Calculated properties

[r²SCAN] HfPt3Zr4N2 [Fmmm, #69]: crystallographic density D_x = 11.41 g/cm³, nearest-neighbor distance averaged over all atoms = 2.322 Å, lattice constant a = 8.214 Å, b-axis lattice constant = 8.797 Å, lattice parameter c = 9.315 Å, average of the 2 shortest interatomic distances from the Pt site = 2.225 Å
[r²SCAN] ZrReSi [P-62m, #189]: crystallographic density D_x = 10.56 g/cm³, nearest-neighbor distance averaged over all atoms = 2.591 Å, lattice constant a = 6.972 Å, lattice parameter c = 3.424 Å, average of the 4 shortest interatomic distances from the Re site = 2.554 Å [observed: c = 3.457 Å]
[r²SCAN] B3AlAsSb3 [R3m, #160]: crystallographic density D_x = 5.332 g/cm³, nearest-neighbor distance averaged over all atoms = 2.296 Å, lattice constant a = 3.766 Å, lattice parameter c = 38.01 Å, average of the 4 shortest interatomic distances from the As site = 2.310 Å
[r²SCAN] Fr2SeS2 [Cmc21, #36]: crystallographic density D_x = 5.185 g/cm³, nearest-neighbor distance averaged over all atoms = 2.788 Å, lattice constant a = 7.882 Å, b-axis lattice constant = 11.47 Å, lattice parameter c = 8.346 Å, average Se nearest-neighbor distance = 2.232 Å
[PBEsol] V5MoNi2 [P-4m2]: crystallographic density D_x = 7.722 g/cm³, nearest-neighbor distance averaged over all atoms = 2.375 Å, lattice constant a = 4.639 Å, lattice parameter c = 4.676 Å, mean separation ⟨d⟩ between vanadium and its 14 closest neighbors = 2.702 Å, mean separation ⟨d⟩ between molybdenum and its 14 closest neighbors = 2.710 Å
[r²SCAN] CdO [Fm-3m], -0.8% biaxial strain in the (001) plane: crystallographic density D_x = 8.248 g/cm³, nearest-neighbor distance averaged over all atoms = 2.334 Å, minimum distance from O to its nearest neighbors = 2.334 Å, largest O–ligand distance in the first coordination shell = 2.373 Å, out-of-plane strain ε_⊥ for the (001) orientation = 0.837 % [observed: unstrained CdO (Fm-3m): density 8.15 g/cm³ (293 K, crystalline)]
[HSE06] MgPdF6 [Fm-3m, #225]: crystallographic density D_x = 3.493 g/cm³, nearest-neighbor distance averaged over all atoms = 1.904 Å, lattice constant a = 7.749 Å, average of the 6 shortest interatomic distances from the Mg site = 1.982 Å [observed: MgPdF6 (LiSbF6 type, R-3): density 4.21 g/cm³ (X-ray)]
[r²SCAN] beta-Sn3N4: crystallographic density D_x = 5.859 g/cm³, nearest-neighbor distance averaged over all atoms = 2.032 Å, lattice constant a = 8.857 Å, lattice parameter c = 3.439 Å, average of the 4 shortest interatomic distances from the Sn site = 2.041 Å [observed: Sn3N4 (γ, spinel, Fd-3m): density 7.42 g/cm³]